Simulation summary

cubic Ga₄AsBi₃ in P4̄3m by r2SCAN (remark: without LO-TO splitting) -> highest zone-center phonon 213 cm-1
trigonal RbK₃Na₂As₂ (rubidium potassium sodium arsenide) in P3m1, -2% uniaxial strain along [11-20] by PBEsol (remark: without LO-TO splitting) -> highest zone-center phonon 171 cm-1
tetragonal HfNi₂Si₂ (hafnium nickel silicide) in I4/mmm, at 20 GPa by HSEsol (remark: without LO-TO splitting) -> highest zone-center phonon 596 cm-1
hexagonal ZrIrGe (zirconium iridium germanide) in P6̄m2 by optB88-vdW (remark: without LO-TO splitting) -> highest zone-center phonon 227 cm-1
tetragonal AgCd₂InS₄ (silver cadmium indium sulfide) in I4̄2m, -4.5% biaxial strain in the (001) plane, other dimensions held by LDA (remark: without LO-TO splitting) -> highest zone-center phonon 363 cm-1
hexagonal ZnTe (zinc telluride) in P6₄22, -1.2% biaxial strain in the (11-20) plane by HSE06 (remark: without LO-TO splitting) -> highest zone-center phonon 199 cm-1 [experimental value: unstrained ZnTe (zinc blende, F-43m): highest zone-centre phonon = 177 cm⁻¹ (single crystal, 300 K, off-resonance Raman)]
ZrPtZn in P-62m by PBEsol (remark: without LO-TO splitting) -> highest zone-center phonon 216 cm-1
trigonal In₂AlAsSb₂ in P3m1, +2% biaxial strain in the (0001) plane, other dimensions held by r2SCAN (remark: without LO-TO splitting) -> highest zone-center phonon 337 cm-1
CdZn4Se4Te in Imm2 by r2SCAN (remark: without LO-TO splitting) -> highest zone-center phonon 228 cm-1
hexagonal intermetallic ZnTi₅ in P6̄m2 by PBEsol (remark: without LO-TO splitting) -> highest zone-center phonon 255 cm-1
tetragonal intermetallic Rh₂MnAl in P4/mmm by MACE-MPA-0 (machine-learned potential) (remark: without LO-TO splitting) -> highest zone-center phonon 297 cm-1
Sc3ZnN in Pm-3m by PBEsol (remark: without LO-TO splitting) -> highest zone-center phonon 478 cm-1
cubic BaSi₂ (barium silicide) in P4₃32 by SevenNet-l3i5 (machine-learned potential) (remark: without LO-TO splitting) -> highest zone-center phonon 231 cm-1 [experimental value: BaSi2 (orthorhombic, Pnma): highest zone-centre phonon = 486 cm⁻¹ (film, Raman microscopy)]
V2Co in Fmmm by PBEsol (remark: without LO-TO splitting) -> highest zone-center phonon 282 cm-1
HfTi2Te6 in P-31m, -2% biaxial strain in the (0001) plane by r2SCAN+D3(BJ) (remark: without LO-TO splitting) -> highest zone-center phonon 256 cm-1
orthorhombic Sn₅Si₂C in Cmm2 by HSE06 (remark: without LO-TO splitting) -> highest zone-center phonon 743 cm-1
trigonal Lu₃Sb₂S in P3̄m1 by PBEsol (remark: without LO-TO splitting) -> highest zone-center phonon 253 cm-1
GeSe2 in R-3m, on the lattice of HfSe2 by rVV10 (remark: without LO-TO splitting) -> highest zone-center phonon 236 cm-1
rhombohedral Ga₆BAs₇ in R3m, on the lattice of Al6BAs7 by PBEsol (remark: without LO-TO splitting) -> highest zone-center phonon 606 cm-1
rhombohedral ordered Mg₀.₅Zn₀.₅Se in R3̄m by PET-MAD-S 1.6 (machine-learned potential) (remark: without LO-TO splitting) -> highest zone-center phonon 276 cm-1
trigonal NaLiPdF₆ (sodium lithium palladium fluoride) in P312 by PBEsol (remark: without LO-TO splitting) -> highest zone-center phonon 594 cm-1
cubic Tl₂SiCl₆ in Fm3̄m by WC (remark: without LO-TO splitting) -> highest zone-center phonon 423 cm-1
rhombohedral B₆C in R3̄m by r2SCAN (remark: without LO-TO splitting) -> highest zone-center phonon 1213 cm-1
tetragonal MgAl₂Se₄ (magnesium aluminum selenide) in I4̄2m by r2SCAN (remark: without LO-TO splitting) -> highest zone-center phonon 419 cm-1
trigonal Mg₂CdHgTe₄ (magnesium cadmium mercury telluride) in P3m1, +1% biaxial strain in the (0001) plane by SevenNet-l3i5+D3(BJ) (machine-learned potential) (remark: without LO-TO splitting) -> highest zone-center phonon 240 cm-1
D022 VAl₃, -0.8% uniaxial strain along [100] by PBEsol (remark: without LO-TO splitting) -> highest zone-center phonon 396 cm-1
InCl in Cmcm, +1.5% biaxial strain in the (001) plane, other dimensions held by PBEsol (remark: without LO-TO splitting) -> highest zone-center phonon 127 cm-1
cubic InSnAs (indium tin arsenide) in F4̄3m by LDA (remark: doubtful; without LO-TO splitting) -> highest zone-center phonon 93 cm-1
tetragonal intermetallic LuMo₅ in P4/mmm, +1% uniaxial strain along [100] by PBEsol (remark: without LO-TO splitting) -> highest zone-center phonon 261 cm-1
tetragonal NbWRu₆Si₄ (niobium tungsten ruthenium silicide) in I4/mmm, at 2 GPa by r2SCAN (remark: without LO-TO splitting) -> highest zone-center phonon 429 cm-1
triclinic CdPb₃Ga₄O₁₀ (cadmium lead gallium oxide) in P1 by r2SCAN (remark: without LO-TO splitting) -> highest zone-center phonon 739 cm-1
rhombohedral CdHg₃ZnS₅ (cadmium mercury zinc sulfide) in R3m, at 0.5 GPa by r2SCAN (remark: without LO-TO splitting) -> highest zone-center phonon 325 cm-1